Computed values

B19 VPt, [010] axis strained uniaxially by -0.8% by DFT (r2SCAN) -> volume 14 Å³/atom [measured: unstrained VPt (P4/mmm): volume 14.08 Å³/atom (diffraction)]
CaAsS$_{3}$ (space group R$\bar{3}$, #148) by PET-OMAD-S+D3(BJ) (machine-learned potential) -> shear modulus (Hill average) 17.26 GPa, Young's modulus (Hill average) 43.49 GPa, elastic constant C11 72.09 GPa, elastic constant C12 24.83 GPa, elastic constant C13 14.92 GPa, elastic constant C33 36.70 GPa
ordered WSi$_{0.25}$Ge$_{1.75}$ (space group Imm2, #44) by DFT (r2SCAN) -> mean distance from Ge to its 10 nearest neighbours 2.713 Å
ordered Cd$_{0.875}$Zn$_{0.125}$S (space group P3m1, #156), at the lattice parameters of Cd$_{7}$ZnSe$_{8}$ by hybrid DFT (HSE06) -> calculated band gap 1.9 eV
ScGa$_{4}$AlAs$_{6}$ (space group P3m1, #156) by PET-OMAD-S (machine-learned potential) -> volume 24 Å³/atom
CsRbCaCl$_{4}$ (space group I4mm, #107), +2.4% equibiaxial strain in (001), other strain components zero by r2SCANh+SOC -> calculated band gap 6.2 eV
half-Heusler YNiSb, -3.6% equibiaxial strain in (001), other strain components zero by DFT (PBEsol) -> energy relative to the unstrained cell 48.14 meV/atom, mean in-plane stress, positive in tension -11.30 GPa
delafossite AgInO$_{2}$ (space group R$\bar{3}$m, #166), [1$\bar{1}$00] axis strained uniaxially by +2.4% by DFT (r2SCAN) -> volume 15 Å³/atom [measured: unstrained AgInO2 (R-3m): volume 14.63 Å³/atom (diffraction)]